RuPt2Li [P4/mmm], on the lattice of RuPt2Au
functional: DFT-PBEsol
basal-plane resistivity scaling figure of merit (ρ0λ): 5.512 10⁻¹⁶ Ω m²
product of resistivity and electron mean free path along the c direction: 22.75 10⁻¹⁶ Ω m²

Al₂Sn₂Se₃S [#42], uniaxially strained by -4.5% along [010], zero transverse strain
functional: DFT-PBEsol
computed energy gap: 0.00 eV

GaAl₃AsSb₃ [#156]
functional: PBEsol+D3(BJ)
K0: 60 GPa

SnSTe [I212121], -1% uniaxial strain along [100]
functional: PBEsol+D3
remark: doubtful: it relaxed to a cell whose proportions differ from the given one's by over 8%
strain energy: 0.282 meV atom⁻¹
uniaxial stress (+ tensile, − compressive): -0.279 GPa

Zr₂Co₂Cu [#71]
functional: r2SCAN+SOC
computed energy gap: 0.00 eV

AlGa₃Sb₃As [#6]
functional: DFT-r2SCAN
average distance between Ga and its 4 nearest neighbours: 2.610 Å

In₄NP₃ [#160]
functional: DFT-r2SCAN
computed energy gap: 0.00 eV

Ca2SnSeS2 [C2]
functional: PET-OMAD-S (machine-learned potential)
V/N: 23.9 Å³ per atom

Ga4NP2As [Pmm2]
functional: DFT-r2SCAN
V/N: 18.2 Å³ per atom

Hf₃SSe₄Te [#156], -0.5% axial strain in the [112̄0] direction
functional: rVV10
remark: without LO-TO splitting
ω_max(Γ): 283 cm^-1

Hf₃Ti₂SSe₉ [#156]
functional: r2SCAN+rVV10
crystal density: 6.410 g cm⁻³
mean NN distance: 2.607 Å
cell parameter a: 3.666 Å
unit-cell parameter c: 30.58 Å
avg. NN distance at the Ti site (6 neighbors): 2.578 Å

CsRbS [#166]
functional: SCAN
computed energy gap: 2.27 eV

zirconium(IV) oxide [#12]
functional: DFT-PBEsol
remark: without LO-TO splitting
ω_max(Γ): 805 cm^-1
observed: ZrO2 (monoclinic, P21/c): highest zone-centre phonon = 757 cm⁻¹ (highest Raman-active mode, Raman spectroscopy)

PtCoO₂ delafossite, (0001) in-plane biaxial strain of +2.4%
functional: DFT-PBEsol
remark: doubtful: the average over energy may be far from the value at the Fermi level itself, and can even change the other way
density of states within about 0.2 eV of the Fermi energy: 0.137 states/eV per atom

cubic lanthanum dihydride, (110) in-plane biaxial strain of +1%
functional: MS-PBEl
V/N: 15.4 Å³ per atom
observed: unstrained LaH2 (Fm-3m): volume = 15.09 Å³/atom (diffraction)

MgTiRhGa [#216]
functional: DFT-PBEsol
C44: 101.7 GPa
Hill-averaged Poisson ratio: 0.335

Ta₈Si₃C [#89]
functional: MACE-MPA-0 (machine-learned potential)
V/N: 15.5 Å³ per atom

anatase hafnium(IV) oxide, +2% axial strain in the [001] direction
functional: DFT-r2SCAN
lowest optical-branch frequency at the BZ center (negative for an imaginary mode): 120.3 cm^-1
Tr(κL)/3 at 300 K: 17.46 W m⁻¹ K⁻¹
phonon thermal conductivity κph in the plane normal to c at 300 K: 21.16 W m⁻¹ K⁻¹
lattice thermal conductivity κL along c at 300 K: 10.06 W m⁻¹ K⁻¹
direction-averaged lattice contribution to the thermal conductivity at 300 K with every element isotopically pure: 17.54 W m⁻¹ K⁻¹
observed: unstrained HfO2 (monoclinic, P21/c): thermal conductivity = 1.14 W/(m K); unstrained HfO2 (phase not stated): thermal conductivity = 1.73 W/(m K) (ceramic, density 9.0 g/cm3), thermal conductivity = 1.73 W/(m K) (ceramic)

ordered Zr₂Ge₀.₅Si₀.₅ [#97], (100) in-plane biaxial strain of -3%
functional: DFT-HSE06
remark: without LO-TO splitting
ω_max(Γ): 344 cm^-1

YPd₃P [#107]
functional: DFT-HSE06
remark: without LO-TO splitting
ω_max(Γ): 401 cm^-1

RhNiAl2 [Cmmm]
functional: DFT-HSE06
remark: doubtful: it relaxed to a cell whose proportions differ from the given one's by over 8%
lowest optical-branch frequency at the BZ center (negative for an imaginary mode): 121.1 cm^-1

Sc₅InN₆ [#10]
functional: DFT (LDA)
remark: doubtful: it includes the strain energy of another functional's geometry
ΔHf: -1.98 eV per atom

TaTiMo₂ [#65]
functional: DFT-r2SCAN
room-temperature resistivity: 20.4 μΩ-cm

Sr3OTe2 [P-3m1]
functional: TM
ΔHf: -1.92 eV per atom